DFT results

Crystal, Space group, Case, experimental value, Method, Remark, Result
Mg2HfTiN4, P-1, P-1 order, -, PET-OMAD-S (machine-learned potential), "doubtful: the cells may differ in a second way, such as a distortion that only some of them made, so their differences needn't come from the stated change", total energy with respect to the P2/m-ordered phase -3.522 meV atom⁻¹
Cd3SbI3, No. 6, -, -, PBEsol, -, bulk modulus B0 13 GPa
PbZn7O8, P3m1, +1.5% biaxial strain in the (0001) plane, -, PBEsol, -, volume 13 Å³ per atom
Ga4In4As6BiSb, No. 6, -, -, r2SCAN, -, calculated density 5.720 g/cm3; mean nearest-neighbour distance 2.577 Å; lattice parameter along the a axis 7.368 Å; unit-cell edge length b 4.254 Å; lattice constant c 14.28 Å; angle between the a and c axes of the conventional cell 99.93 degrees
cobalt digermanide, No. 139, -, -, PBEsol, -, volume 14 Å³ per atom
In2AlF6, C2/m, -, -, PBEsol, doubtful: the result may have an error that comes from the set-up or the analysis, spectral reflectance at 589 nm 0.574 %; refractive index n (λ = 589 nm) 1.149; extinction coefficient κ (λ = 589 nm) 0.067
CuAgSbO3, No. 7, -, -, PBEsol, -, calculated density 7.205 g/cm3; mean nearest-neighbour distance 1.987 Å; lattice parameter along the a axis 5.982 Å; lattice constant c 10.22 Å; angle between the a and c axes of the conventional cell 119.3 degrees
MnSO4, Cmcm, -2.4% biaxial strain in the (001) plane, "unstrained MnSO4 (Cmcm): ordered moment = 4.8 μB (for Mn, 4.2 K, neutron powder diffraction)", optB86b-vdW, -, largest atomic spin magnetic moment 4.531 μB
C14H18Br2At2N2, No. 2, under uniaxial strain of -0.75% in the [100] direction, -, r2SCAN, -, theoretical bandgap 2.7 eV
YPt2Sn, No. 194, -, -, PBEsol, -, N(E) within ~0.2 eV of EF 0.443 states/eV per atom
TaNi3, Pm-3m, -, -, r2SCAN, -, formation energy per atom -0.2 eV per atom
Mg2Fe2Ge2N, No. 12, -, -, r2SCAN, -, lattice parameter along the a axis 10.40 Å; unit-cell edge length b 3.731 Å; lattice constant c 6.479 Å; calculated density 5.362 g/cm3; mean nearest-neighbour distance 2.078 Å; angle between the a and c axes of the conventional cell 128.1 degrees
Ba2CoAgN, P4/mmm, -, -, PBEsol+DMFT, -, largest paramagnetic-state d-shell local moment at long times 1.044 μB; maximum instantaneous local moment of a d shell 1.786 μB; quasiparticle mass renormalisation 2.632
CaHgPH, No. 186, -, -, PBEsol, -, CBM effective mass 0.31 m_e
VRuCoAl, No. 99, -, -, PBEsol, without LO-TO splitting, highest phonon wavenumber at q = 0 (without LO–TO splitting) 394 cm-1
PtGe4S3Te2, I4mm, -, -, PBEsol, without LO-TO splitting, highest phonon wavenumber at q = 0 (without LO–TO splitting) 298 cm-1